Relaxed structures from a DFT study of interstitial Mn in AlF3 (R-3c)

They can include metastable forms and reference structures, such as a clean host or a free molecule. Learned potentials proposed many of the starting structures, and made any amorphous part.

A periodic cell (16 Al, 48 F and 1 Mn atoms, charge +5, net moment 2 μB), relaxed in DD-RSH-CAM with forces of up to 0.12 eV/Å left:
65
Lattice="-4.884 -8.4593 0 -9.768 0 0 -4.884 -2.8198 -8.323" pbc="T T T"
F -8.945 -7.103 -7.39
F -11.424 -5.626 -7.375
F -8.915 -4.206 -7.374
F -14.193 -9.859 -7.329
F -9.474 -9.824 -7.264
F -16.056 -8.079 -7.314
F -13.588 -7.343 -7.327
F -6.311 -3.292 -7.303
F -11.228 -8.091 -7.17
F -6.922 -5.684 -7.168
F -13.525 -3.786 -7.218
F -11.145 -3.127 -7.096
Al -14.589 -8.419 -6.375
Al -9.708 -8.375 -6.327
Al -12.145 -4.366 -6.327
Al -7.44 -4.22 -6.333
F -7.752 -2.75 -5.36
F -15.556 -9.519 -5.347
F -13.186 -8.759 -5.306
F -8.286 -8.837 -5.297
F -15.023 -7.057 -5.292
F -13.268 -5.266 -5.263
F -10.062 -7.115 -5.179
F -8.345 -5.163 -5.173
F -10.886 -4.66 -5.164
F -5.708 -4.201 -5.09
F -10.586 -9.884 -4.969
F -13.126 -2.695 -4.819
Al -16.839 -9.7 -4.297
Al -12.457 -9.829 -4.196
Al -14.544 -5.885 -4.147
Al -9.761 -5.648 -4.103
Mn -5.036 -2.901 -4.133
F -6.488 -2.72 -3.253
F -7.011 -8.443 -3.176
F -6.194 -6.056 -3.171
F -4.438 -4.212 -3.204
F -11.272 -2.349 -3.172
F -8.865 -1.801 -3.199
F -11.86 -8.599 -3.119
F -13.536 -6.754 -3.131
F -8.672 -6.629 -3.13
F -11.147 -6.134 -3.124
F -9.482 -4.204 -3.137
F -4.292 -1.452 -2.902
Al -12.196 -7.059 -2.05
Al -7.331 -7.088 -2.085
Al -9.75 -2.822 -2.081
F -8.443 -8.149 -1.059
F -5.966 -7.526 -1.065
F -12.572 -5.554 -1.056
F -10.749 -3.799 -1.058
F -8.271 -3.26 -1.096
F -13.252 -8.006 -1.001
F -10.855 -7.397 -1.01
F -7.689 -5.744 -1.046
F -10.027 -1.442 -1.023
F -5.835 -3.975 -0.89
F -3.42 -3.055 -0.899
F -5.447 -1.411 -0.823
Al -7.367 -4.386 -0.092
Al -12.056 -4.207 -0.06
Al -14.648 -8.466 -0.032
Al -9.855 -8.335 -0.015
Al -4.887 -2.832 -0.024

A periodic cell (16 Al, 48 F and 1 Mn atoms, charge +3, net moment 4 μB), relaxed in DD-RSH-CAM with forces of up to 0.12 eV/Å left:
65
Lattice="-4.884 -8.4593 0 -9.768 0 0 -4.884 -2.8198 -8.323" pbc="T T T"
F -8.985 -7.123 -7.363
F -11.454 -5.578 -7.369
F -8.882 -4.2 -7.351
F -14.249 -9.871 -7.276
F -9.51 -9.817 -7.301
F -16.088 -8.097 -7.282
F -13.643 -7.402 -7.304
F -13.535 -3.798 -7.289
F -6.298 -3.308 -7.304
F -11.276 -8.052 -7.159
F -6.924 -5.706 -7.128
F -11.129 -3.13 -7.149
Al -14.658 -8.452 -6.277
Al -9.82 -8.439 -6.234
Al -12.176 -4.234 -6.244
Al -7.366 -4.234 -6.25
F -8.329 -8.857 -5.351
F -13.256 -5.336 -5.356
F -7.758 -2.756 -5.367
F -15.056 -7.041 -5.26
F -15.674 -9.492 -5.244
F -13.255 -8.787 -5.238
F -10.077 -7.07 -5.161
F -10.854 -4.647 -5.166
F -10.727 -9.615 -5.147
F -8.344 -5.173 -5.139
F -5.789 -4.303 -5.086
F -12.78 -2.863 -5.134
Al -17.015 -9.773 -4.19
Al -12.368 -9.822 -4.168
Mn -4.894 -2.894 -4.198
Al -14.548 -5.834 -4.136
Al -9.771 -5.635 -4.099
F -4.298 -4.405 -3.25
F -6.453 -2.496 -3.292
F -3.922 -1.71 -3.323
F -7.002 -8.424 -3.159
F -13.562 -6.809 -3.153
F -8.826 -1.794 -3.178
F -11.865 -8.516 -3.099
F -8.699 -6.616 -3.103
F -11.167 -6.08 -3.111
F -6.215 -6.067 -3.142
F -9.47 -4.209 -3.108
F -11.223 -2.372 -3.121
Al -12.208 -7.055 -2.068
Al -7.328 -7.071 -2.089
Al -9.769 -2.801 -2.091
F -5.972 -7.512 -1.051
F -8.314 -3.243 -1.053
F -8.423 -8.102 -1.028
F -13.258 -7.995 -1.003
F -10.849 -7.393 -1.015
F -7.683 -5.708 -1.038
F -12.569 -5.569 -1.04
F -10.758 -3.79 -1.019
F -10.051 -1.419 -1.034
F -5.872 -3.952 -0.878
F -3.414 -3.088 -0.854
F -5.374 -1.402 -0.857
Al -14.652 -8.458 -0.031
Al -9.836 -8.342 -0.017
Al -7.403 -4.347 -0.043
Al -12.081 -4.221 -0.022
Al -4.896 -2.828 -0.018

A periodic cell (16 Al, 48 F and 1 Mn atoms, charge +2, net moment 5 μB), relaxed in DD-RSH-CAM with forces of up to 0.13 eV/Å left:
65
Lattice="-4.884 -8.4593 0 -9.768 0 0 -4.884 -2.8198 -8.323" pbc="T T T"
Al -19.52 -11.265 -8.313
Al -14.673 -11.271 -8.313
Al -17.091 -7.071 -8.313
Al -12.21 -7.049 -8.288
F -14.35 -9.871 -7.29
F -9.463 -9.869 -7.293
F -16.026 -8.02 -7.294
F -11.125 -8.014 -7.328
F -13.589 -7.508 -7.33
F -8.698 -7.491 -7.292
F -7.031 -5.652 -7.258
F -11.919 -5.628 -7.328
F -13.586 -3.787 -7.291
F -8.707 -3.775 -7.258
F -11.145 -3.261 -7.296
F -6.244 -3.263 -7.259
Al -14.672 -8.467 -6.273
Al -9.752 -8.472 -6.273
Al -12.207 -4.209 -6.274
Al -7.327 -4.229 -6.303
F -15.721 -9.411 -5.211
F -10.854 -9.416 -5.229
F -13.297 -8.895 -5.229
F -8.408 -8.908 -5.213
F -10.068 -7.067 -5.228
F -14.936 -7.039 -5.231
F -13.264 -5.183 -5.226
F -10.838 -4.692 -5.231
F -12.5 -2.826 -5.214
F -8.368 -5.145 -5.104
F -6.012 -4.675 -5.105
F -7.597 -2.869 -5.104
Al -17.095 -9.869 -4.211
Al -12.22 -9.772 -4.201
Al -14.563 -5.68 -4.201
Al -9.847 -5.696 -4.202
F -11.913 -8.452 -3.12
F -7.034 -8.467 -3.141
F -13.574 -6.606 -3.119
F -8.666 -6.546 -3.13
F -11.146 -6.09 -3.121
F -6.266 -6.07 -3.134
F -9.449 -4.229 -3.133
Mn -7.326 -4.231 -3.148
F -4.654 -4.232 -3.13
F -11.143 -2.367 -3.142
F -6.266 -2.391 -3.132
F -8.665 -1.911 -3.132
F -3.806 -1.859 -3.144
Al -7.336 -7.144 -2.06
Al -12.21 -7.049 -2.051
Al -9.845 -2.763 -2.06
Al -4.798 -2.781 -2.06
F -7.594 -5.59 -1.159
F -6.012 -3.78 -1.156
F -8.371 -3.315 -1.158
F -10.836 -7.502 -1.05
F -13.289 -8.012 -1.048
F -8.412 -8.021 -1.031
F -5.968 -7.502 -1.036
F -12.504 -5.632 -1.05
F -10.839 -3.768 -1.035
F -3.499 -3.274 -1.033
F -10.067 -1.392 -1.033
F -5.169 -1.416 -1.037

A periodic cell (16 Al, 48 F and 1 Mn atoms, charge -1, net moment 4 μB), relaxed in DD-RSH-CAM with forces of up to 0.12 eV/Å left:
65
Lattice="-4.884 -8.4593 0 -9.768 0 0 -4.884 -2.8198 -8.323" pbc="T T T"
Al -19.481 -11.268 -8.296
Al -14.651 -11.245 -8.275
Al -17.058 -7.036 -8.28
Al -12.184 -7.035 -8.266
F -11.057 -8.098 -7.38
F -6.937 -5.566 -7.366
F -11.2 -3.261 -7.338
F -9.366 -9.922 -7.215
F -14.438 -9.845 -7.198
F -15.937 -7.92 -7.229
F -13.509 -7.59 -7.242
F -9.775 -5.632 -7.248
F -13.616 -3.808 -7.245
F -8.618 -3.559 -7.224
F -6.2 -3.212 -7.232
F -8.545 -7.622 -7.144
F -12.094 -5.676 -7.15
Al -9.75 -8.544 -6.225
Al -14.625 -8.429 -6.178
Al -12.255 -4.173 -6.229
Al -7.291 -4.203 -6.229
Al -9.571 -5.602 -5.613
F -10.289 -7.164 -5.333
F -10.868 -4.503 -5.269
F -10.819 -9.474 -5.19
F -14.874 -6.989 -5.168
F -12.527 -2.729 -5.222
F -15.735 -9.337 -5.14
F -13.274 -8.873 -5.125
F -8.425 -8.878 -5.055
F -13.203 -5.121 -5.068
F -5.789 -4.593 -5.123
F -7.561 -2.734 -5.107
Al -12.175 -9.808 -4.081
Al -14.547 -5.618 -4.087
Al -2.415 -1.394 -4.091
Mn -8.002 -5.152 -3.96
F -11.845 -8.422 -3.079
F -6.241 -6.088 -3.098
F -11.082 -2.378 -3.124
F -6.208 -2.343 -3.065
F -3.754 -1.89 -3.054
F -6.902 -8.526 -2.973
F -13.638 -6.645 -3.013
F -11.27 -5.966 -3.025
F -4.581 -4.238 -3.004
F -8.646 -1.746 -3.002
F -8.597 -6.798 -2.91
F -9.283 -4.088 -2.915
Al -12.139 -6.977 -2.054
Al -9.745 -2.769 -1.999
Al -4.854 -2.794 -2
Al -7.277 -7.127 -1.938
F -13.216 -8.026 -0.991
F -10.782 -7.46 -0.996
F -5.863 -7.424 -0.962
F -7.565 -5.597 -1.036
F -10.841 -3.757 -1.018
F -6.005 -3.71 -1.029
F -3.506 -3.308 -1.001
F -10.101 -1.355 -1.005
F -5.108 -1.342 -1.044
F -8.296 -8.014 -0.858
F -12.518 -5.661 -0.898
F -8.408 -3.187 -0.877

A periodic cell (16 Al, 48 F and 1 Mn atoms, charge -2, net moment 3 μB), relaxed in DD-RSH-CAM with forces of up to 0.20 eV/Å left:
65
Lattice="-4.884 -8.4593 0 -9.768 0 0 -4.884 -2.8198 -8.323" pbc="T T T"
Al -12.196 -7.059 -8.256
Al -17.055 -7.026 -8.291
Al -14.608 -2.837 -8.308
Al -9.794 -2.805 -8.229
F -11.056 -8.106 -7.365
F -6.915 -5.574 -7.39
F -6.288 -3.199 -7.379
F -15.942 -7.938 -7.258
F -13.569 -3.819 -7.316
F -11.212 -3.261 -7.285
F -9.381 -9.956 -7.181
F -14.449 -9.826 -7.194
F -8.534 -7.652 -7.154
F -13.521 -7.556 -7.205
F -12.067 -5.684 -7.167
F -9.746 -5.661 -7.239
F -8.66 -3.564 -7.144
Al -9.742 -8.542 -6.219
Al -14.646 -8.41 -6.168
Al -12.274 -4.211 -6.201
Al -7.157 -4.181 -6.154
Al -9.506 -5.574 -5.605
F -5.438 -4.153 -5.485
F -10.264 -7.148 -5.338
F -10.854 -4.529 -5.264
F -10.821 -9.441 -5.169
F -14.918 -6.966 -5.206
F -12.542 -2.757 -5.198
F -15.752 -9.337 -5.13
F -13.295 -8.852 -5.121
F -13.188 -5.181 -5.073
F -7.564 -2.677 -5.129
F -8.424 -8.897 -5.046
Al -4.976 -5.466 -4.199
Al -12.189 -9.789 -4.083
Al -2.421 -1.417 -4.072
Mn -7.812 -5.296 -3.994
F -11.069 -2.436 -3.153
F -11.887 -8.382 -3.103
F -13.649 -6.532 -3.084
F -11.218 -5.952 -2.981
F -4.589 -4.171 -3.037
F -9.15 -4.103 -2.969
F -6.225 -2.282 -3.034
F -3.766 -1.876 -3.029
F -8.658 -1.729 -3.013
F -6.922 -8.593 -2.921
F -8.605 -6.838 -2.872
F -6.224 -6.209 -2.81
Al -12.201 -6.933 -2.097
Al -9.712 -2.824 -2.042
Al -4.881 -2.794 -1.992
Al -7.31 -7.174 -1.865
F -10.832 -3.791 -1.06
F -13.274 -7.989 -1.038
F -10.841 -7.499 -0.973
F -6.019 -3.753 -1.036
F -3.514 -3.305 -1.006
F -10.076 -1.397 -1.042
F -5.145 -1.375 -0.995
F -5.901 -7.457 -0.887
F -7.66 -5.654 -0.924
F -12.542 -5.645 -0.908
F -8.407 -3.205 -0.874
F -8.338 -8.082 -0.827

A periodic cell (16 Al, 48 F and 1 Mn atoms, charge +5, net moment 4 μB), relaxed in DD-RSH-CAM with forces of up to 0.32 eV/Å left:
65
Lattice="-4.884 -8.4593 0 -9.768 0 0 -4.884 -2.8198 -8.323" pbc="T T T"
Al -12.108 -7.334 -8.112
F -8.968 -7.115 -7.359
F -8.872 -4.25 -7.357
F -13.538 -3.901 -7.382
F -14.282 -9.891 -7.253
F -9.381 -9.836 -7.296
F -16.065 -8.111 -7.279
F -13.611 -7.38 -7.302
F -11.549 -5.718 -7.298
F -6.285 -3.313 -7.332
F -6.891 -5.717 -7.133
F -11.163 -3.192 -7.135
F -11.233 -8.281 -7.005
Al -14.668 -8.463 -6.268
Al -9.666 -8.439 -6.262
Al -12.218 -4.314 -6.279
Al -7.361 -4.236 -6.279
F -7.737 -2.74 -5.37
F -13.236 -8.783 -5.273
F -8.235 -8.766 -5.346
F -13.313 -5.314 -5.312
F -15.671 -9.505 -5.203
F -15.067 -7.053 -5.248
F -10.047 -7.118 -5.165
F -10.909 -4.659 -5.155
F -10.535 -9.85 -5.118
F -8.345 -5.146 -5.141
F -5.763 -4.222 -5.1
F -13.107 -2.836 -5.149
Al -12.443 -9.85 -4.192
Al -7.282 -9.637 -4.188
Mn -4.915 -2.821 -4.209
Al -14.592 -5.817 -4.148
Al -9.773 -5.649 -4.118
F -4.397 -4.177 -3.266
F -6.391 -2.578 -3.3
F -4.01 -1.643 -3.31
F -11.904 -8.574 -3.151
F -11.446 -2.428 -3.222
F -8.904 -1.839 -3.236
F -6.981 -8.401 -3.079
F -13.555 -6.68 -3.133
F -8.677 -6.57 -3.087
F -11.145 -6.12 -3.124
F -6.216 -6 -3.122
F -9.512 -4.176 -3.112
Al -10.05 -2.745 -2.282
Al -12.208 -7.057 -2.083
Al -7.343 -7.014 -2.041
F -13.287 -8.014 -1.067
F -8.081 -2.977 -1.099
F -10.081 -1.419 -1.137
F -8.442 -8.052 -0.997
F -10.884 -7.444 -1.027
F -5.986 -7.443 -0.998
F -12.512 -5.556 -1.049
F -7.684 -5.589 -1.02
F -10.651 -3.764 -1.011
F -3.33 -3.109 -0.88
F -5.824 -4.01 -0.758
F -5.388 -1.45 -0.834
Al -14.65 -8.453 -0.054
Al -9.873 -8.349 -0.013
Al -11.993 -4.229 -0.039
Al -4.783 -2.832 -0.025

A periodic cell (16 Al, 48 F and 1 Mn atoms, charge -3, net moment 2 μB), relaxed in DD-RSH-CAM with forces of up to 0.16 eV/Å left:
65
Lattice="-4.884 -8.4593 0 -9.768 0 0 -4.884 -2.8198 -8.323" pbc="T T T"
Al -14.688 -11.24 -8.257
Al -17.076 -7.094 -8.313
Al -14.611 -2.881 -8.307
Al -12.211 -7.081 -8.245
F -11.033 -8.074 -7.356
F -7 -5.607 -7.45
F -15.939 -8.002 -7.333
F -13.582 -3.854 -7.274
F -8.625 -3.581 -7.253
F -11.173 -3.371 -7.324
F -6.221 -3.284 -7.273
F -9.41 -9.959 -7.225
F -13.504 -7.645 -7.216
F -9.782 -5.669 -7.17
F -14.491 -9.88 -7.122
F -8.526 -7.7 -7.124
F -12.11 -5.733 -7.12
Al -9.755 -8.586 -6.209
Al -12.247 -4.226 -6.204
Al -7.31 -4.216 -6.229
Al -14.675 -8.373 -6.133
Al -9.476 -5.612 -5.524
F -10.173 -7.186 -5.258
F -14.994 -6.932 -5.34
F -10.951 -9.393 -5.236
F -10.898 -4.663 -5.205
F -12.289 -2.74 -5.25
F -7.701 -2.677 -5.152
F -15.779 -9.27 -5.087
F -13.344 -8.839 -5.063
F -13.322 -5.074 -5.124
F -4.866 -3.059 -5.067
F -8.474 -8.992 -5.029
Al -5.172 -4.645 -4.591
Mn -7.495 -5.442 -4.233
Al -12.227 -9.815 -4.085
Al -12.178 -1.437 -4.062
F -11.772 -8.48 -3.061
F -11.039 -2.433 -3.146
F -13.619 -6.828 -2.975
F -8.563 -6.757 -3.013
F -11.206 -6.011 -2.959
F -9.107 -4.117 -2.995
F -6.244 -2.33 -3.04
F -3.718 -1.956 -3
F -8.653 -1.734 -2.962
F -6.984 -8.602 -2.91
F -4.635 -4.251 -2.949
F -6.258 -6.164 -2.826
Al -12.218 -7.009 -2.107
Al -9.701 -2.879 -2.053
Al -4.897 -2.819 -1.991
Al -7.315 -7.118 -1.931
F -10.866 -3.836 -1.101
F -6.057 -3.705 -0.995
F -3.566 -3.368 -0.982
F -10.098 -1.459 -1.009
F -5.114 -1.365 -1.029
F -13.219 -8.116 -0.939
F -8.401 -7.983 -0.887
F -10.858 -7.494 -0.949
F -5.953 -7.537 -0.885
F -12.575 -5.707 -0.903
F -7.654 -5.657 -0.92
F -8.447 -3.239 -0.834

A periodic cell (16 Al, 48 F and 1 Mn atoms, charge -3, net moment 4 μB), relaxed in DD-RSH-CAM with forces of up to 0.12 eV/Å left:
65
Lattice="-4.884 -8.4593 0 -9.768 0 0 -4.884 -2.8198 -8.323" pbc="T T T"
Al -17.067 -7.106 -8.319
Al -14.596 -2.875 -8.315
Al -14.683 -11.239 -8.249
Al -12.205 -7.09 -8.245
F -6.966 -5.628 -7.453
F -11.016 -8.097 -7.393
F -15.928 -8.033 -7.367
F -13.582 -3.856 -7.286
F -11.18 -3.364 -7.325
F -6.218 -3.274 -7.289
F -9.382 -9.959 -7.233
F -13.492 -7.657 -7.209
F -9.804 -5.687 -7.206
F -8.636 -3.611 -7.243
F -14.469 -9.892 -7.107
F -8.514 -7.69 -7.107
F -12.12 -5.737 -7.124
Al -7.287 -4.233 -6.259
Al -9.756 -8.6 -6.216
Al -12.257 -4.227 -6.209
Al -14.679 -8.375 -6.136
Al -9.524 -5.646 -5.561
F -15.045 -6.939 -5.368
F -10.969 -9.402 -5.261
F -10.233 -7.208 -5.289
F -10.915 -4.666 -5.215
F -12.29 -2.745 -5.248
F -15.784 -9.283 -5.1
F -13.34 -5.065 -5.131
F -4.851 -3.008 -5.072
F -7.715 -2.685 -5.133
F -8.483 -8.983 -5.022
F -13.355 -8.832 -5.047
Al -5.174 -4.582 -4.574
Al -12.225 -9.806 -4.087
Mn -7.639 -5.251 -4.1
Al -12.177 -1.439 -4.066
F -11.023 -2.449 -3.158
F -11.754 -8.473 -3.067
F -13.603 -6.828 -2.99
F -9.06 -4.106 -2.985
F -6.233 -2.321 -3.041
F -3.708 -1.94 -2.987
F -6.96 -8.627 -2.903
F -8.608 -6.824 -2.934
F -11.194 -5.99 -2.945
F -4.582 -4.229 -2.937
F -8.643 -1.73 -2.949
F -6.281 -6.206 -2.849
Al -12.207 -7.004 -2.113
Al -9.699 -2.866 -2.044
Al -4.886 -2.809 -1.981
Al -7.311 -7.15 -1.921
F -10.863 -3.843 -1.122
F -13.204 -8.122 -0.953
F -6.062 -3.707 -1.014
F -3.556 -3.348 -0.962
F -10.102 -1.455 -1.011
F -5.119 -1.357 -1.026
F -10.839 -7.48 -0.945
F -5.93 -7.529 -0.886
F -12.595 -5.704 -0.912
F -7.653 -5.659 -0.93
F -8.359 -8.018 -0.838
F -8.454 -3.247 -0.828

A periodic cell (16 Al, 48 F and 1 Mn atoms, net moment 3 μB), relaxed in DD-RSH-CAM with forces of up to 0.11 eV/Å left:
65
Lattice="-4.884 -8.4593 0 -9.768 0 0 -4.884 -2.8198 -8.323" pbc="T T T"
Al -12.211 -7.024 -8.29
Al -9.778 -2.819 -8.295
F -9.458 -9.81 -7.362
F -11.881 -5.577 -7.354
F -6.961 -5.58 -7.371
F -14.345 -9.825 -7.303
F -15.992 -7.959 -7.293
F -11.114 -7.984 -7.316
F -8.663 -7.464 -7.282
F -13.52 -3.677 -7.291
F -8.684 -3.749 -7.27
F -13.563 -7.409 -7.217
F -11.094 -3.227 -7.225
F -6.218 -3.205 -7.235
Al -9.763 -8.467 -6.292
Al -7.302 -4.217 -6.298
Al -14.643 -8.432 -6.247
Al -12.147 -4.207 -6.238
F -8.359 -5.268 -5.385
F -10.843 -9.457 -5.254
F -8.404 -8.934 -5.267
F -10.158 -7.091 -5.306
F -13.26 -5.183 -5.303
F -15.725 -9.406 -5.24
F -13.273 -8.912 -5.217
F -14.915 -7.032 -5.196
F -10.819 -4.773 -5.198
F -5.964 -4.676 -5.177
F -7.629 -2.859 -5.138
F -12.456 -2.836 -5.15
Al -12.199 -9.829 -4.169
Al -7.332 -9.829 -4.186
Al -14.52 -5.612 -4.203
Al -9.758 -5.883 -4.133
F -6.968 -8.402 -3.215
F -13.438 -6.565 -3.203
F -4.481 -4.138 -3.203
F -9.534 -3.944 -3.191
F -11.84 -8.428 -3.146
F -9.141 -7.365 -3.129
F -5.979 -5.997 -3.075
Mn -7.683 -4.843 -3.142
F -6.262 -2.385 -3.132
F -11.177 -2.226 -3.056
F -3.822 -1.778 -3.117
F -8.669 -1.72 -3.06
F -11.126 -6.003 -3.049
Al -7.544 -7.156 -2.126
Al -12.174 -7.034 -2.075
Al -4.856 -2.79 -2.095
Al -9.811 -2.692 -2.059
F -13.32 -7.978 -1.111
F -6.048 -7.528 -1.068
F -5.988 -3.808 -1.127
F -10.844 -3.746 -1.069
F -8.394 -3.278 -1.089
F -8.388 -8.113 -0.957
F -10.861 -7.514 -0.997
F -12.496 -5.633 -1.022
F -3.525 -3.261 -1.046
F -10.066 -1.388 -0.957
F -5.211 -1.43 -1.009
F -7.707 -5.65 -0.875
Al -4.896 -8.394 -0.025
Al -12.192 -4.208 -0.016

A periodic cell (16 Al and 48 F atoms), relaxed in DD-RSH-CAM with forces of up to 0.19 eV/Å left:
64
Lattice="-4.884 -8.4593 0 -9.768 0 0 -4.884 -2.8198 -8.323" pbc="T T T"
Al -12.268 -7.107 -8.302
Al -4.881 -2.822 -8.295
F -8.985 -7.082 -7.403
F -11.572 -5.58 -7.354
F -8.854 -4.279 -7.385
F -9.524 -9.802 -7.298
F -13.52 -3.754 -7.272
F -6.281 -3.349 -7.296
F -14.286 -9.88 -7.233
F -16.048 -8.094 -7.236
F -11.25 -8.032 -7.157
F -13.624 -7.444 -7.243
F -6.903 -5.745 -7.169
F -11.095 -3.17 -7.174
Al -9.85 -8.484 -6.152
Al -7.256 -4.307 -6.154
Al -12.189 -4.18 -6.169
Al -14.643 -8.463 -6.133
F -8.317 -8.782 -5.397
F -7.771 -2.839 -5.395
F -13.213 -5.307 -5.348
F -15.715 -9.45 -5.155
F -10.842 -9.484 -5.165
F -13.239 -8.897 -5.179
F -14.967 -7.036 -5.168
F -8.364 -5.254 -5.152
F -10.802 -4.665 -5.173
F -5.9 -4.659 -5.157
F -12.514 -2.799 -5.169
F -10.093 -7.054 -5.148
Al -7.386 -9.831 -4.109
Al -14.578 -5.604 -4.097
Al -9.761 -5.644 -4.1
Al -7.325 -1.5 -4.114
F -13.575 -6.753 -3.153
F -4.256 -4.358 -3.174
F -6.528 -2.616 -3.223
F -8.827 -1.779 -3.177
F -3.876 -1.521 -3.229
F -11.88 -8.514 -3.057
F -6.925 -8.386 -3.146
F -8.703 -6.611 -3.064
F -11.149 -6.076 -3.088
F -6.225 -6.043 -3.051
F -9.45 -4.219 -3.108
F -11.187 -2.376 -3.037
Al -12.24 -7.07 -2.1
Al -7.295 -7.06 -2.083
Al -9.75 -2.781 -2.107
F -8.41 -8.053 -0.979
F -13.284 -7.976 -0.989
F -5.981 -7.525 -0.989
F -10.862 -7.409 -1.01
F -7.655 -5.687 -0.985
F -12.523 -5.605 -0.995
F -10.695 -3.832 -1.003
F -8.332 -3.244 -1.026
F -10.024 -1.423 -0.994
F -3.305 -3.119 -0.912
F -5.348 -1.389 -0.869
F -5.862 -3.931 -0.842
Al -4.785 -2.823 -0.133
Al -9.831 -8.348 -0.006
Al -12.035 -4.246 -0.014

A periodic cell (16 Al, 48 F and 1 Mn atoms, charge +5, net moment 2 μB), relaxed in HSE06 with forces of up to 0.16 eV/Å left:
65
Lattice="-4.884 -8.4593 0 -9.768 0 0 -4.884 -2.8198 -8.323" pbc="T T T"
Al -12.154 -7.317 -8.157
F -8.986 -7.101 -7.38
F -8.909 -4.237 -7.36
F -13.57 -3.983 -7.363
F -14.183 -9.875 -7.267
F -9.302 -9.856 -7.27
F -16.118 -8.18 -7.296
F -13.659 -7.291 -7.303
F -11.461 -5.718 -7.293
F -6.309 -3.241 -7.31
F -6.837 -5.707 -7.171
F -11.205 -3.113 -7.159
F -11.255 -8.334 -7.085
Al -14.673 -8.457 -6.284
Al -9.686 -8.442 -6.26
Al -12.197 -4.301 -6.263
Al -7.368 -4.24 -6.281
F -13.202 -8.704 -5.271
F -8.226 -8.706 -5.304
F -15.164 -7.057 -5.257
F -13.256 -5.363 -5.27
F -7.795 -2.754 -5.33
F -15.631 -9.584 -5.227
F -10.155 -7.117 -5.177
F -8.302 -5.245 -5.156
F -10.84 -4.568 -5.155
F -10.568 -9.841 -5.102
F -5.748 -4.257 -5.09
F -13.074 -2.823 -5.143
Al -12.427 -9.821 -4.19
Al -7.253 -9.661 -4.189
Mn -4.915 -2.822 -4.16
Al -14.612 -5.835 -4.148
Al -9.765 -5.657 -4.118
F -4.018 -1.608 -3.253
F -4.349 -4.185 -3.211
F -6.407 -2.616 -3.232
F -11.446 -2.507 -3.214
F -8.918 -1.748 -3.202
F -11.807 -8.553 -3.144
F -6.858 -8.424 -3.072
F -13.629 -6.785 -3.12
F -8.73 -6.699 -3.109
F -11.209 -6.011 -3.137
F -6.272 -5.938 -3.12
F -9.365 -4.181 -3.114
Al -10.008 -2.781 -2.271
Al -12.208 -7.053 -2.084
Al -7.34 -7.026 -2.047
F -12.631 -5.568 -1.057
F -10.147 -1.456 -1.094
F -13.217 -8.109 -1.045
F -8.377 -8.136 -1.005
F -5.929 -7.365 -0.993
F -10.81 -7.325 -1.044
F -7.808 -5.589 -1.048
F -10.621 -3.872 -1.037
F -8.112 -2.868 -1.022
F -5.877 -4.005 -0.862
F -3.339 -3.07 -0.929
F -5.436 -1.418 -0.886
Al -12.022 -4.238 -0.059
Al -4.827 -2.822 -0.06
Al -14.64 -8.455 -0.043
Al -9.856 -8.33 -0.027

A periodic cell (16 Al, 48 F and 1 Mn atoms, charge +4, net moment 3 μB), relaxed in HSE06 with forces of up to 0.12 eV/Å left:
65
Lattice="-4.884 -8.4593 0 -9.768 0 0 -4.884 -2.8198 -8.323" pbc="T T T"
F -8.961 -7.088 -7.362
F -11.432 -5.621 -7.361
F -8.927 -4.215 -7.361
F -14.166 -9.885 -7.28
F -9.372 -9.826 -7.292
F -16.136 -8.176 -7.28
F -13.671 -7.324 -7.281
F -13.598 -3.896 -7.292
F -6.35 -3.202 -7.293
F -11.278 -8.163 -7.168
F -6.837 -5.684 -7.168
F -11.205 -3.076 -7.169
Al -14.657 -8.461 -6.297
Al -9.74 -8.413 -6.287
Al -12.19 -4.284 -6.287
Al -7.389 -4.226 -6.287
F -15.618 -9.591 -5.252
F -8.272 -8.782 -5.291
F -13.197 -8.728 -5.253
F -15.155 -7.063 -5.254
F -13.243 -5.37 -5.291
F -7.803 -2.77 -5.292
F -10.168 -7.104 -5.172
F -8.307 -5.25 -5.171
F -10.843 -4.567 -5.172
F -10.589 -9.842 -5.092
F -5.726 -4.246 -5.092
F -13.004 -2.834 -5.092
Al -12.408 -9.823 -4.163
Al -16.962 -9.728 -4.162
Al -14.602 -5.832 -4.162
Mn -4.889 -2.821 -4.152
Al -9.773 -5.641 -4.111
F -4.324 -4.199 -3.219
F -6.365 -2.623 -3.219
F -3.979 -1.643 -3.219
F -11.777 -8.534 -3.137
F -6.853 -8.403 -3.128
F -13.625 -6.79 -3.128
F -8.734 -6.715 -3.133
F -11.223 -6.005 -3.134
F -6.266 -5.931 -3.138
F -9.364 -4.205 -3.132
F -11.277 -2.46 -3.137
F -8.842 -1.732 -3.129
Al -7.336 -7.051 -2.072
Al -12.213 -7.047 -2.072
Al -9.77 -2.826 -2.072
F -8.379 -8.18 -1.041
F -13.21 -8.104 -1.032
F -5.92 -7.386 -1.033
F -10.8 -7.3 -1.04
F -7.822 -5.701 -1.04
F -12.668 -5.578 -1.043
F -10.695 -3.921 -1.038
F -8.271 -3.164 -1.042
F -10.187 -1.431 -1.034
F -5.849 -4.013 -0.907
F -3.377 -3.057 -0.907
F -5.442 -1.394 -0.907
Al -4.889 -2.821 -0.067
Al -14.657 -8.461 -0.045
Al -9.846 -8.33 -0.041
Al -7.408 -4.359 -0.041
Al -12.065 -4.234 -0.041
